Simulation summary

Formula  Space group  Case  Functional  Remark  Result  experiment
CrFe2Pd  Fm-3m  -  TASK  not the ground state  density of states within about 0.2 eV of the Fermi level 0.617 states/eV per atom; mean Fermi velocity 3.445 10⁵ m/s; spin polarisation near the Fermi level -57.51 %; largest spin moment on one atom 3.646 μB  -
VPt3Se6Te2  P3m1  -  PBEsol+DMFT  -  largest lasting moment of a d shell in the paramagnet 2.090 μB; largest instantaneous moment of a d shell 2.508 μB  -
TiSn3S7Se  R3m  uniaxial strain ∥ [0001]: -2%  B1WC  -  calculated smallest direct gap 1.343 eV  -
TaTi3C2Al2  Pmm2  -  DFT-PBEsol  -  formation energy -0.18 eV per atom  -
EuAuTeF  P4/nmm  -  DFT-PBEsol  -  density 9.877 g/cm³; mean distance to the nearest neighbour 2.692 Å; lattice constant a 4.207 Å; lattice constant c 9.413 Å; mean distance from the Au site to its 8 nearest neighbours 2.923 Å  -
In3Ag2Co2Sb3  P3m1  uniaxial strain ∥ [1-100]: -1.2%  DFT-PBEsol  -  calculated band gap 0.00 eV  -
SnZrO3  Amm2  (010)-plane biaxial strain: +1%  GLLB-SC  -  electron effective mass 0.42 electron masses  -
TiO  P-62m  -  DFT-r2SCAN  -  lattice constant a 4.979 Å; lattice constant c 2.867 Å; density 5.169 g/cm³; mean distance to the nearest neighbour 2.008 Å  a = 4.994, c = 2.877 Å (single crystal, X-ray diffraction); TiO (fcc, Fm-3m): density 4.95 g/cm³